At the HSE level, a neutral missing O atom in HCuOF (P2_1/c, No. 14) (supercell size: 32 atoms) shows a computed widest gap near the Fermi level of 1.879 eV, a computed gap between filled and empty levels of 1.879 eV, a net spin moment of the cell of 0.000 μB and a largest spin moment on one atom of 0.798 μB.

According to HSEsol, a neutral Te vacancy in Pb3Se2Te (P2/m) (24-atom cell) has a computed widest gap near the Fermi level of 0.457 eV and a computed gap between filled and empty levels of 0.127 eV.

At the HSE level, a Te dopant on a S site in RbTlS (P3m1, No. 156) (1 out of 9) shows a computed widest gap near the Fermi level of 2.185 eV and a computed gap between filled and empty levels of 2.185 eV.

According to HSE, a Br dopant on a Cl site (4-fold site) in RbBeCl3 (C2/m, No. 12) (1 out of 18) has a computed widest gap near the Fermi level of 6.558 eV and a computed gap between filled and empty levels of 6.558 eV.

At the r²SCAN level, RaAs2O6 (P-31m) shows a computed widest gap near the Fermi level of 4.016 eV and a computed gap between filled and empty levels of 4.016 eV.

In the lab, undoped Cu3V2O8 (phase not stated) shows a band gap of 2.0 eV (indirect). According to HSE, a Si dopant on a vanadium site in pseudolyonsite (copper(II) orthovanadate) (1 out of 4) (remark: not the ground state; doubtful) has a computed widest gap near the Fermi level of 1.655 eV.

At the PBEsol+SOC level, Mg3BN3 (P63/mmc) shows a computed widest gap near the Fermi level of 1.264 eV and a computed gap between filled and empty levels of 1.264 eV.

In experiments on undoped ZnS (4H, P63mc), the band gap is 3.85 eV. At the HSE level, a Sn dopant on a S site (site 1 of 2) in 4H-zinc sulphide (1 out of 16) (remark: doubtful) shows a computed widest gap near the Fermi level of 0.504 eV, a net spin moment of the cell of 0.500 μB and a largest spin moment on one atom of 0.161 μB.

According to DD-RSH-CAM, CsNa2CuO2 (I4/mmm, No. 139) has a computed widest gap near the Fermi level of 5.201 eV and a computed gap between filled and empty levels of 5.201 eV.

Experimentally, Sr2FeTaO6 (alloy, Pnma) has a band gap of 2.08 eV (nanostructure, diffuse reflectance). According to HSE, the neutral H interstitial in Sr2FeTaO6 (Fm-3m, No. 225) (supercell size: 30 atoms) (remark: not the ground state) has a computed widest gap near the Fermi level of 0.629 eV, a computed gap between filled and empty levels of 0.629 eV, a net spin moment of the cell of 14 μB and a largest spin moment on one atom of 4.238 μB.

When undoped TaNO (P21/c) is measured, the optical gap is 2.4 eV (at an unstated temperature, by diffuse reflectance). According to HSE, Lu substituting for Ta in beta-TaNO (P21/c) (6.25% Lu) has a computed widest gap near the Fermi level of 1.566 eV, a computed gap between filled and empty levels of 0.911 eV, a net spin moment of the cell of 2 μB and a largest spin moment on one atom of 0.586 μB.

When undoped GaP (F-43m) is measured, the band gap is 2.26 eV (300 K). According to HISS+SOC, a Bi dopant on a P site in cubic gallium(III) phosphide (with 6.25% bismuth) has a computed widest gap near the Fermi level of 1.891 eV and a computed gap between filled and empty levels of 1.891 eV.

At the HSE level, a neutral missing Cl atom in rubidium calcium chloride (RbCaCl3) (R3c, No. 161) (supercell size: 30 atoms) shows a computed widest gap near the Fermi level of 4.390 eV, a computed gap between filled and empty levels of 0.952 eV, a net spin moment of the cell of 1 μB and a largest spin moment on one atom of 0.045 μB.

According to r²SCAN, an atomically thin sheet of MgPSe3 has a computed widest gap near the Fermi level of 2.490 eV and a computed gap between filled and empty levels of 2.490 eV.

According to GGA-PBEsol, huntite-type LaFe3B4O12 (remark: not the ground state) has a computed widest gap near the Fermi level of 0.501 eV and a computed gap between filled and empty levels of 0.501 eV.

According to HSE, Fe substituting for In (site 5 of 8) in In8PAs7 (Cm) (1 in 16) has a computed widest gap near the Fermi level of 0.622 eV, a computed gap between filled and empty levels of 0.622 eV, a net spin moment of the cell of 5 μB and a largest spin moment on one atom of 3.864 μB.

Experiment gives undoped MgSe (zinc blende, F-43m) a band gap of 4.05 eV (300 K). At the BEEF-vdW level, Bi substituting for Se in zinc-blende MgSe (F-43m) (1 in 27) shows a computed widest gap near the Fermi level of 1.320 eV and a computed gap between filled and empty levels of 0.000 eV.

According to B1WC, stannite Ag2CdSnSe4 has a computed widest gap near the Fermi level of 0.770 eV and a computed gap between filled and empty levels of 0.770 eV.

According to HSE, a neutral missing Zn atom (site 3 of 7) in Zn7S2Te5 (R3m, No. 160) (supercell size: 42 atoms) (remark: doubtful: the run may have ended in a false, metastable or unconverged electronic or spin state) has a computed widest gap near the Fermi level of 0.631 eV and a computed gap between filled and empty levels of 0.000 eV.

According to r²SCAN, a Mg dopant on a Ta site in Ba2LaTaO6 (R-3, No. 148) (1 out of 4) has a computed widest gap near the Fermi level of 3.720 eV and a computed gap between filled and empty levels of 0.000 eV.

At the HSE level, a neutral Ag antisite on the Au site in AuAgS4 (P2/c, No. 13) (supercell size: 24 atoms) (remark: doubtful) shows a computed widest gap near the Fermi level of 0.473 eV.

According to GGA-PBEsol, the neutral O interstitial in ordered In0.375Ga0.25Al0.375P (Pm, No. 6) (supercell size: 32 atoms) has a computed widest gap near the Fermi level of 1.077 eV and a computed gap between filled and empty levels of 1.077 eV.

As measured, undoped BeO (wurtzite, P63mc) has a band gap of 10.5 eV (approximate value). At the HSE level, a neutral missing O atom in beryllia (BeO) (P6_3/m, No. 176) (supercell size: 36 atoms) shows a computed widest gap near the Fermi level of 5.083 eV and a computed gap between filled and empty levels of 5.083 eV.

According to vdW-DF3-opt1, gallium(II) iodide (GaI2) (Cm, No. 8) has a computed widest gap near the Fermi level of 2.238 eV and a computed gap between filled and empty levels of 2.238 eV.